A sheet of WMoSe4 (+0.75% uniaxial strain in its plane, at right angles to a shortest lattice vector) was studied in WC, where its ionization energy equals 5.3 eV.

K2GeF6 (P-3m1) (+1.5% uniaxial strain along [0001]) was studied in r²SCAN, where its mean electron effective mass equals 0.68 m_e.

Within r²SCAN, tetragonal Eu1 Hg1 In1 Na1 (P4/nmm) is found to have a volume of 27 Å³/atom.

A two-dimensional crystal of As1 Br1 Zr1 (isotropic in-plane strain of +4%) was studied in GGA-PBE, where its energy relative to the unstrained cell equals 23.27 meV/atom and its mean in-plane stress, positive in tension equals 2.084 N/m.

tetragonal Hf1 S4 Zr1 (P4/nbm) was studied in GGA-PBE, where its density equals 5.342 g/cm³, its mean distance to the nearest neighbour equals 2.514 Å, its lattice constant a equals 6.326 Å, its lattice constant c equals 6.182 Å and its mean distance from the S site to its 2 nearest neighbours equals 2.590 Å.

Within HSE06@PBE, trigonal Mo1 S2 Se2 W1 (P3m1) (remark: doubtful: the step to a band edge, which was taken from another method's bands, may not hold here) is found to have a calculated band gap of 0.6 eV. Measurements on Mo1 S2 Se2 W1 (alloy, P63/mmc) find an optical gap of 1.74 eV (nanostructure, UV-Vis absorbance).

fluorite-type Al₂Cu (Fm-3m) (under biaxial strain of +1% in the (111) plane, other dimensions fixed) was studied in GGA-PBE, where its density of states within about 0.2 eV of the Fermi level equals 0.291 states/eV per atom, its mean Fermi velocity equals 11.24 10⁵ m/s, its energy relative to the unstrained cell equals 2.244 meV/atom and its mean in-plane stress, positive in tension equals 2.210 GPa.

monoclinic Al1 As3 Ga1 In1 (Cm) was studied in GGA-PBEsol, where its formation energy equals -0.3 eV/atom.

fluorite-type NiSi₂ (under biaxial strain of +2% in the (001) plane) was studied in MS2, where its density of states within about 0.2 eV of the Fermi level equals 0.292 states/eV per atom and its mean Fermi velocity equals 6.361 10⁵ m/s.

hexagonal Mg2 Pt1 (P6₂22) (under biaxial strain of +2% in the (10-10) plane, other dimensions fixed) was studied in WC, where its density of states within about 0.4 eV of the Fermi level equals 0.346 states/eV per atom.

A two-dimensional crystal of Ge1 Se4 Sn1 was studied in WC, where its ionization energy equals 5.8 eV.

cubic Fe3 N4 (Fd-3m) (at the lattice parameters of Fe₃O₄) was studied in GGA-PBEsol, where its net magnetic moment equals 0.1 μB/atom.